| Compound | Space group | Case | Functional | Remark | Result | expt. |
|---|---|---|---|---|---|---|
| RbKCl2 | P4/mmm | +1.5% uniaxial strain along [100] | PW91 | - | total energy per atom referenced to zero strain 0.430 meV atom⁻¹; applied uniaxial stress (σ > 0 for tension) 0.259 GPa | - |
| beta-Cu2HgI4 | I-42m | - | GFN1-xTB (tight binding) | - | elastic stiffness constant C33 29.98 GPa; elastic stiffness constant C44 14.66 GPa; Hill-averaged Poisson ratio 0.243; longitudinal wave velocity of the polycrystalline aggregate 2.393 km/s; polycrystalline shear wave velocity 1.394 km/s; Debye temperature from elastic constants 142.8 K | - |
| ScB2AlN4 | P-42m | - | PBE | - | elastic stiffness constant C13 155.2 GPa; elastic stiffness constant C33 436.0 GPa; elastic stiffness constant C44 48.70 GPa; Hill-averaged Poisson ratio 0.350; longitudinal wave velocity of the polycrystalline aggregate 9.682 km/s; polycrystalline shear wave velocity 4.653 km/s | - |
| Au9HgSn2 intermetallic | C2, monoclinic | +3% biaxial strain in the (001) plane | WC | - | density of electronic states g(E) within roughly 0.4 eV on either side of the Fermi level 0.305 states/eV per atom | - |
| ordered Cd0.5Zn0.5Se | R3m, rhombohedral | +3% biaxial strain in the (0001) plane | PBEsol | without LO-TO splitting | top zone-centre optical mode 208 cm^-1 | - |
| cobalt nickel silicide CoNi4Si10 | C2/m, monoclinic | +0.5% biaxial strain in the (001) plane | PBEsol | - | cell length a 12.65 angstrom; cell length b 3.821 angstrom; unit-cell edge length c 9.271 angstrom; mass density 4.930 g cm⁻³; mean distance to the closest neighbouring atom 2.311 angstrom; min. Ni–1NN distance 2.317 angstrom | - |
| ordered Hf0.5Zr0.5WP2 | Pmm2, orthorhombic | -2.25% biaxial strain in the (010) plane | r2SCAN | - | distance from tungsten to the furthest atom in its first coordination sphere 2.527 angstrom; out-of-plane strain normal to (010) 1.945 % | - |
| barium lead hafnium oxide BaPbHf2O6 | P4/mmm, tetragonal | +3.6% shear strain between [100] and [001] | GLLB-SC | - | calculated direct band gap 6.181 eV | - |
| nickel cobalt oxide NiCoO2 | R-3m, rhombohedral | - | PBEsol | - | atomic volume 9.2 A^3/atom | - |
| NiWO4 | P2/c | - | PBEsol | - | electron effective mass 0.88 m₀ | - |
| zinc-blende InSb | - | - | PET-OMat-S (machine-learned potential) | - | polycrystalline shear modulus in the Voigt-Reuss-Hill approximation 16.38 GPa; VRH-averaged elastic modulus E 42.90 GPa; elastic stiffness constant C11 50.09 GPa; elastic stiffness constant C12 31.17 GPa; elastic stiffness constant C44 23.66 GPa; Hill-averaged Poisson ratio 0.309 | shear modulus = 23 GPa (isotropic average), Young's modulus = 61.9 GPa (zincblende, isotropic polycrystal average), C11 = 67.2 GPa (ZnS type, single crystal, adiabatic), C12 = 36.7 GPa (zincblende, 298 K), C44 = 30.2 GPa (single crystal, 300 K), Poisson's ratio = 0.298 (isotropic average of measured elastic constants) |
| copper chromium sulfide CuCrS2 | R-3m, rhombohedral | -2% uniaxial strain along [0001] | PBEsol | - | harmonic mean of the directional hole effective masses 0.509 m₀; largest local magnetic moment (spin contribution) 2.822 μB; total energy per atom referenced to zero strain 5.141 meV atom⁻¹; applied uniaxial stress (σ > 0 for tension) -4.603 GPa | unstrained CuCrS2 (R3m): ordered moment = 2.37 μB (for Cr, by neutron diffraction) |
| ordered Sn0.25Si0.25Ge0.5 | Pm, monoclinic | -0.75% biaxial strain in the (100) plane | GFN1-xTB (tight binding) | - | total energy per atom referenced to zero strain 1.077 meV atom⁻¹; mean in-plane normal stress in the tension-positive convention -0.835 GPa | - |
| fcc Ag | - | - | rSCAN | - | atomic volume 17.3 A^3/atom | volume = 16.87 Å³/atom (diffraction) |
| ordered Nb0.5Ta0.5W | P2/m, monoclinic | -2.4% biaxial strain in the (001) plane, other dimensions held | MS2 | - | density of electronic states g(E) within roughly 0.2 eV on either side of the Fermi level 0.627 states/eV per atom; average electron speed at the Fermi level 6.289 10⁵ m/s | - |
| Cs2PdI2F4 | C2/m, monoclinic | +0.5% uniaxial strain along [010] | PBE | - | cell length b 7.414 angstrom | - |